cubic Ba$_2$CoUO$_6$ (space group Fm$\bar{3}$m, #225) by r2SCAN+U => calculated lowest direct bandgap 1.78 eV
triclinic LiAc$_2$AgO$_4$ (space group P$\bar{1}$, #2) by HSE06 hybrid DFT => calculated lowest direct bandgap 3.58 eV, calculated band-gap energy (incl. SOC) 3.36 eV
monoclinic YS$_2$ (yttrium disulfide) (space group P2$_1$/c, #14) by HSE06 hybrid DFT => calculated lowest direct bandgap 1.99 eV, calculated band-gap energy (incl. SOC) 1.13 eV
monoclinic Ag$_2$CdGeS$_4$ (space group Pc, #7) by HSEsol => calculated lowest direct bandgap 1.97 eV, calculated band-gap energy (incl. SOC) 1.96 eV, density ρ 4.91 g/cm^3, E$_{compound}$ − E$_{competing}$ phases -15 meV atom⁻¹ [experimental value: Ag2CdGeS4 (orthorhombic, Pmn2_1, Pmn21): density = 4.8334 g/cm³ (X-ray density); Ag2CdGeS4 (orthorhombic, Pna2_1, Pna21): band gap = 2.32 eV; Ag2CdGeS4 (Pna21): band gap = 2.32 eV (UV/vis/NIR diffuse reflectance)]
antifluorite lithia by HSEsol => calculated lowest direct bandgap 7.28 eV, density ρ 2.13 g/cm^3 [experimental value: density = 2.02 g/cm³ (cubic, 298 K)]
tetragonal SrHfAsN (space group P4/nmm, #129) by HSE06 hybrid DFT => calculated lowest direct bandgap 0.54 eV, calculated band-gap energy (incl. SOC) 0.41 eV
tetragonal Mg$_3$WN$_4$ (space group I$\bar{4}$2m, #121) by HSE06 hybrid DFT => calculated lowest direct bandgap 4.41 eV
rhombohedral Li$_5$Zn$_2$N$_3$ (space group R3m, #160) by HSE06 hybrid DFT => calculated lowest direct bandgap 1.99 eV
tetragonal Ba$_{12}$H$_5$F$_{19}$ (space group P$\bar{4}$2m, #111) by HSE06 hybrid DFT => calculated lowest direct bandgap 4.36 eV, calculated band-gap energy (incl. SOC) 4.36 eV, density ρ 4.62 g/cm^3, E$_{compound}$ − E$_{competing}$ phases 6 meV atom⁻¹
hexagonal La$_3$MnGaSe$_7$ (space group P6$_3$, #173) by HSE06 hybrid DFT => calculated lowest direct bandgap 2.83 eV, calculated band-gap energy (incl. SOC) 2.60 eV
trigonal KY$_2$AuO$_4$ (space group P$\bar{3}$m1, #164) by HSEsol => calculated lowest direct bandgap 3.63 eV, density ρ 6.28 g/cm^3, E$_{compound}$ − E$_{competing}$ phases 48 meV atom⁻¹
tetragonal Rb$_3$Ca$_2$Br$_7$ (space group I4/mmm, #139) by HSE06 hybrid DFT => calculated lowest direct bandgap 5.55 eV
rhombohedral Sc$_{15}$CmO$_{24}$ (space group R$\bar{3}$, #148) by HSE06 hybrid DFT => calculated lowest direct bandgap 4.66 eV
trigonal PbO$_2$ (lead(IV) oxide) (space group P$\bar{3}$m1, #164) by HSE06 hybrid DFT => calculated lowest direct bandgap 1.48 eV
TlY2CuO4 (space group P-3m1) by HSEsol => calculated lowest direct bandgap 1.94 eV, calculated band-gap energy (incl. SOC) 1.66 eV, density ρ 6.76 g/cm^3, E$_{compound}$ − E$_{competing}$ phases 61 meV atom⁻¹
ReCu3As2Se2 (space group Cmm2) by HSE06 hybrid DFT => calculated lowest direct bandgap 1.21 eV, calculated band-gap energy (incl. SOC) 0.49 eV